{"formula": "YAlO3", "sg": "Pnma", "case": "Cr substituting for Al, 1 in 8", "xc": "DD-PBE0", "calculated largest energy gap near the Fermi level [eV]": 6.557, "calculated electronic gap between occupied and empty levels [eV]": 6.557, "net spin magnetisation per cell [Bohr magnetons]": 3, "maximum local spin moment [Bohr magnetons]": 2.545}
{"formula": "defect chalcopyrite Ga2MnSe4", "case": "silver on the manganese site (Ag_Mn), 1 out of 5", "xc": "DSH", "calculated largest energy gap near the Fermi level [eV]": 2.060, "net spin magnetisation per cell [Bohr magnetons]": 19, "maximum local spin moment [Bohr magnetons]": 4.646, "experimental value": "Ga2MnSe4 (I-4): optical gap 2.5 eV (at 298 K, from a Tauc plot of absorption, on a single crystal)"}
{"formula": "Zn2Sn3MgO6", "sg": "Cm", "xc": "DD-RSH-CAM", "calculated largest energy gap near the Fermi level [eV]": 3.842, "calculated electronic gap between occupied and empty levels [eV]": 3.842}
{"formula": "CdZnSe2", "sg": "I-42d", "case": "neutral Se interstitial, 32-atom cell", "xc": "r2SCAN", "calculated largest energy gap near the Fermi level [eV]": 1.016, "calculated electronic gap between occupied and empty levels [eV]": 1.016, "experimental value": "undoped CdZnSe2 (alloy, F-43m): band gap 2.1 eV (experimental value quoted from Adachi's 2009 compilation)"}
{"formula": "Zn5Te2SSe2", "sg": "P1", "xc": "optB88-vdW", "calculated largest energy gap near the Fermi level [eV]": 1.183, "calculated electronic gap between occupied and empty levels [eV]": 1.183}
{"formula": "CuBa2F6", "sg": "Cmce", "xc": "r2SCAN0", "remark": "doubtful", "calculated largest energy gap near the Fermi level [eV]": 6.262}
{"formula": "In7Te10", "sg": "R32", "case": "lead on the tellurium site (Pb_Te) (site 4 of 5), 1 out of 20", "xc": "DD-PBE0", "calculated largest energy gap near the Fermi level [eV]": 1.379, "calculated electronic gap between occupied and empty levels [eV]": 1.379}
{"formula": "LiNbO3-type SnZnO₃", "sg": "R3c, #161", "case": "substitutional Re on the Sn site, 1 of 8 replaced", "xc": "HSE06", "calculated largest energy gap near the Fermi level [eV]": 1.782, "calculated electronic gap between occupied and empty levels [eV]": 1.358, "net spin magnetisation per cell [Bohr magnetons]": 3, "maximum local spin moment [Bohr magnetons]": 1.807, "experimental value": "undoped SnZnO3 (R3c): band gap 3.4 eV"}
{"formula": "HgCd2Te3", "sg": "Cm", "case": "bismuth on the mercury site (Bi_Hg) (site 1 of 2), 1 out of 6", "xc": "LAK", "calculated largest energy gap near the Fermi level [eV]": 0.865, "calculated electronic gap between occupied and empty levels [eV]": 0.000}
{"formula": "Mg2Zn5S7", "sg": "R3m", "case": "neutral Mg vacancy (site 2 of 2), 42-atom cell", "xc": "PBEsol", "remark": "doubtful: the moment doesn't fit the electron count, so bands are partly filled on this k-mesh", "calculated largest energy gap near the Fermi level [eV]": 1.953, "calculated electronic gap between occupied and empty levels [eV]": 0.000}
{"formula": "AlIn3PAs3", "sg": "Pm", "case": "cadmium on the aluminum site (Cd_Al), 1 out of 4", "xc": "HSE06", "calculated largest energy gap near the Fermi level [eV]": 0.926, "calculated electronic gap between occupied and empty levels [eV]": 0.000}
{"formula": "Tl2HgF2", "sg": "I4/mmm", "case": "neutral interstitial thallium (Tl_i), 25-atom host supercell", "xc": "HSE06", "calculated largest energy gap near the Fermi level [eV]": 1.142, "calculated electronic gap between occupied and empty levels [eV]": 0.000}
{"formula": "BaRhBiO6", "sg": "P312", "case": "neutral Bi interstitial, 27-atom cell", "xc": "PBEsol", "calculated largest energy gap near the Fermi level [eV]": 0.450, "calculated electronic gap between occupied and empty levels [eV]": 0.000}
{"formula": "Mo2S2SeTe", "case": "arsenic on the sulfur site (As_S) (site 2 of 2) in a sheet, x_As = 12.5%", "xc": "HISS", "calculated largest energy gap near the Fermi level [eV]": 1.109, "calculated electronic gap between occupied and empty levels [eV]": 0.651, "net spin magnetisation per cell [Bohr magnetons]": 1, "maximum local spin moment [Bohr magnetons]": 0.228}
{"formula": "YLiF4", "sg": "I4_1/a", "xc": "PBEsol0", "calculated largest energy gap near the Fermi level [eV]": 10.91, "calculated electronic gap between occupied and empty levels [eV]": 10.91, "experimental value": "band gap 10.0 eV (scheelite)"}
{"formula": "ReW2NbSe8", "sg": "Imm2", "case": "neutral antisite tungsten on the selenium sublattice (W_Se) (site 1 of 4), 24-atom host supercell", "xc": "HSE06", "calculated largest energy gap near the Fermi level [eV]": 0.661}